{"compound": "cubic KCaF3", "experimental value": "KCaF3 (Pnma): band gap 10.86 eV", "method": "DFT (PBEsol)", "calculated band gap [eV]": 6.22}
{"compound": "altaite (PbTe)", "experimental value": "band gap 0.3 eV (approximate)", "method": "HSE06@PBE", "calculated band gap [eV]": 1.00}
{"compound": "HfTi2NbN4", "space_group": "P-6m2", "method": "vdW-DF-cx", "calculated band gap [eV]": 0.00}
{"compound": "CaGaSiH", "space_group": "#156", "system": "-1.5% biaxial strain in the (0001) plane", "method": "GW (G0W0 from PBE)", "calculated band gap [eV]": 0.72}
{"compound": "ordered Cs0.5Rb0.5Br", "space_group": "#123", "method": "DFT (PBEsol)", "calculated band gap [eV]": 4.18}
{"compound": "AuGa2", "space_group": "Fm-3m", "system": "at 10 GPa", "experimental value": "AuGa2 (CaF2 type, Fm-3m) at ambient pressure: band gap 0 eV (a metal, no gap)", "method": "WC", "calculated band gap [eV]": 0.00}
{"compound": "KLaS2", "space_group": "#166", "system": "at 3 GPa", "experimental value": "KLaS2 (R-3m): band gap 3.82 eV (doped, band edge in photoluminescence excitation)", "method": "HSE06@PBE", "calculated band gap [eV]": 3.42}
{"compound": "TiAgIr2", "space_group": "#123", "method": "DFT (r2SCAN)", "calculated band gap [eV]": 0.00}
{"compound": "A15 Cr3Si", "experimental value": "band gap 0 eV (A15, metallic, no gap)", "method": "rev-vdW-DF2", "calculated band gap [eV]": 0.00}
{"compound": "alpha-Ta2C", "space_group": "#164", "system": "+3% uniaxial strain along [0001]", "experimental value": "unstrained Ta2C (P-3m1): band gap 0 eV (a metal, no gap)", "method": "DFT (r2SCAN)", "calculated band gap [eV]": 0.00}
{"compound": "CaC2-I", "space_group": "I4/mmm", "system": "+1.5% uniaxial strain along [110]", "method": "WC", "calculated band gap [eV]": 1.31}
{"compound": "rock-salt BaS", "experimental value": "band gap 3.8 eV (rock salt, indirect)", "method": "PBEsol0", "calculated band gap [eV]": 3.69}
{"compound": "rutile SnO2", "space_group": "#136", "system": "-1% biaxial strain in the (001) plane", "experimental value": "unstrained SnO2 (P42/mnm): band gap 3.6 eV (bulk)", "method": "GW (G0W0 from PBE)", "calculated band gap [eV]": 2.45}
{"compound": "Y2C electride", "experimental value": "band gap 0 eV (metallic, no gap)", "method": "r2SCAN+rVV10", "calculated band gap [eV]": 0.00}
{"compound": "GaBP2", "space_group": "#115", "method": "DFT (LDA)", "calculated band gap [eV]": 0.34}
{"compound": "AlZrC2", "space_group": "#166", "method": "DFT (PBE)", "calculated band gap [eV]": 0.00}
{"compound": "ZnO", "system": "at 2 GPa", "experimental value": "ZnO (P63mc) at ambient pressure: band gap 3.2 eV (300 K)", "method": "HSE06@PBE", "calculated band gap [eV]": 2.61}
{"compound": "CdTe", "space_group": "#36", "experimental value": "CdTe (phase not stated): band gap 1.5 eV (rounded value)", "method": "DFT (PBEsol)", "calculated band gap [eV]": 0.68}
{"compound": "bcc K", "experimental value": "band gap 0 eV (bcc, a metal, no gap)", "method": "DFT (r2SCAN)", "calculated band gap [eV]": 0.00}
{"compound": "rock-salt RbCl", "space_group": "Fm-3m", "experimental value": "band gap 8.5 eV", "method": "PBE0@PBE", "calculated band gap [eV]": 7.11}
{"compound": "LiNbO2", "space_group": "#194", "method": "HSE06@PBE", "calculated band gap [eV]": 2.43}
{"compound": "BN", "space_group": "#42", "experimental value": "BN (hexagonal, P63/mmc): band gap 5.9 eV (direct)", "method": "rev-vdW-DF2", "calculated band gap [eV]": 3.40}
{"compound": "half-Heusler LiZnN", "experimental value": "band gap 1.91 eV (at an unstated temperature)", "method": "DFT (LDA)", "calculated band gap [eV]": 0.95}
{"compound": "α-NiS", "space_group": "#194", "experimental value": "band gap 0.15 eV (hexagonal NiAs-type, low-temperature phase, single crystal, optical reflectivity)", "method": "RPBE", "calculated band gap [eV]": 0.00}
{"compound": "stishovite (SiO2)", "space_group": "#136", "system": "-1% uniaxial strain along [110]", "experimental value": "unstrained SiO2 (P42/mnm): optical gap 8.75 eV (single crystal, 290 K, optical absorption threshold)", "method": "HSE06@PBE", "calculated band gap [eV]": 7.63}
{"compound": "NaHF2", "space_group": "#166", "method": "DFT (PBEsol)", "calculated band gap [eV]": 6.85}
{"compound": "rock-salt KBr", "space_group": "Fm-3m", "experimental value": "band gap 7.3 eV (threshold of recombination-luminescence excitation)", "method": "DFT (PBEsol)", "calculated band gap [eV]": 4.33}
{"compound": "CaZn2P2", "space_group": "#164", "method": "hybrid DFT (HSE06)", "calculated band gap [eV]": 1.52}
{"compound": "zinc-blende BP", "space_group": "F-43m", "experimental value": "band gap 2.0 eV (298 K)", "method": "HSE06@PBE", "calculated band gap [eV]": 1.97}
{"compound": "hexagonal Na3P", "space_group": "P63/mmc", "system": "+2% biaxial strain in the (0001) plane, other dimensions held", "method": "HSE06@PBE", "calculated band gap [eV]": 1.05}
{"compound": "LiCdAs", "space_group": "#216", "system": "on the lattice of LiZnAs", "method": "r2SCAN+rVV10", "calculated band gap [eV]": 1.09}
{"compound": "ordered AlP0.5As0.5", "space_group": "#115", "method": "hybrid DFT (HSE06)", "calculated band gap [eV]": 1.92}